Computed values

| compound | symmetry | case | method | remark | result | expt. |
|---|---|---|---|---|---|---|
| CdNi3O4 | Pm-3m | - | CHGNet 0.3.0 (machine-learned potential) | without LO-TO splitting | maximum zone-center phonon frequency (no LO-TO splitting) 499 1/cm | - |
| 6H-silicon carbide | - | - | PW91 | - | calculated smallest direct gap 3.150 eV | SiC (cubic, F-43m): smallest direct gap 6.0 eV (300 K) |
| AlB3N4 | P-6m2 | 1.5 GPa | optB86b-vdW | - | volume per atom 10 Å³ per atom | - |
| grattarolaite (Fe3PO7) | R3m | -1.5% biaxial strain in the (0001) plane | PBEsol | not the ground state; without LO-TO splitting | maximum zone-center phonon frequency (no LO-TO splitting) 1026 1/cm | - |
| AuGaSeTe | P3m1 | - | PBE+D3(BJ) | - | volume per atom 28 Å³ per atom | - |
| B2 NiMn | Pm-3m | -1% (001) biaxial strain | LDA | - | volume per atom 11 Å³ per atom | unstrained NiMn (Pm-3m): volume 13.23 Å³/atom (diffraction) |
| SrGe2V2O8 | P-3c1 | - | r2SCAN | - | largest atomic spin magnetic moment 1.820 μB | - |
| HgCdSSe | Pmm2 | - | Stillinger-Weber (force field) | - | volume per atom 26 Å³ per atom | - |
| Fe8PtNi3 | P-3m1 | - | r2SCAN | - | volume per atom 12 Å³ per atom | - |
| rutile MgF2 | P42/mnm | +1% biaxial strain in the (001) plane, other dimensions held | GW (G0W0 from PBE) | - | calculated VBM–CBM gap 11.2 eV | unstrained MgF2 (P42/mnm): band gap 12.2 eV |
| CoRuCu | I4mm | - | MACE-MPA-0 (machine-learned potential) | - | elastic stiffness c44 108.9 GPa; VRH Poisson's ratio 0.298; polycrystalline longitudinal sound velocity 5.439 km s⁻¹; speed of sound (shear waves, polycrystal) 2.916 km s⁻¹; ΘD (elastic) 420.4 K | - |
| tetragonal barium titanate | P4mm | 4 GPa | rSCAN | - | calculated smallest direct gap 2.608 eV | BaTiO3 (tetragonal, P4mm) at ambient pressure: smallest direct gap 3.13 eV (single crystal, 298 K, from k^2 extrapolation, optical absorption edge) |
| hafnium nitride | P63/mmc | - | LDA | - | DOS within ~0.2 eV of EF 0.263 states/eV per atom | - |
| TiPdSi2 | Pmc21 | - | PBEsol | - | longest Ti bond length in the first coordination shell 2.835 Å | - |
| zinc-blende CdS | F-43m | -0.75% biaxial strain in the (110) plane | PBEsol | - | harmonic mean of the directional hole effective masses 0.272 m0; strain-induced change in total energy 0.917 meV atom⁻¹; average of the two in-plane principal stresses (tension taken as positive) -0.669 GPa | unstrained CdS (P63mc): hole mass 0.8 m_e (300 K) |
| RhCu3 | Cmmm | under biaxial strain of +1.5% in the (001) plane, other dimensions fixed | PET-OMAD-S (machine-learned potential) | without LO-TO splitting | maximum zone-center phonon frequency (no LO-TO splitting) 254 1/cm | - |
| GaAl5P6 | Cm | - | PBEsol | doubtful | electron band mass 0.32 m0 | - |
| Ba2PbP2 | Cmc21 | - | PBEsol | - | enthalpy of formation -0.8 eV atom⁻¹ | - |
| Ba2SnTiO6 | Fm-3m | +2% (001) biaxial strain | r2SCAN | - | calculated smallest direct gap 2.979 eV | - |
| chromium nitride | I4/mmm | +2.4% (100) biaxial strain | SCAN | doubtful | DOS within ~0.4 eV of EF 0.064 states/eV per atom | - |
| Ba2SI2 | Ibam | - | PBE | - | crystallographic density Dx 4.054 g/cm^3; average nearest-neighbour interatomic distance 3.205 Å; length of lattice vector a 8.693 Å; unit-cell edge length b 13.48 Å; c lattice constant 7.836 Å; average distance from the S site to its 4 nearest neighbors 2.986 Å | - |
| TaNbN2 | P-6m2 | - | r2SCAN | - | DOS within ~0.2 eV of EF 0.046 states/eV per atom | - |
| MoAg | P4/nmm | - | MACE-MPA-0 (machine-learned potential) | - | volume per atom 17 Å³ per atom | - |
| Ge3Si | R3m | +2.4% (11-20) biaxial strain | SevenNet-0 (machine-learned potential) | without LO-TO splitting | maximum zone-center phonon frequency (no LO-TO splitting) 313 1/cm | - |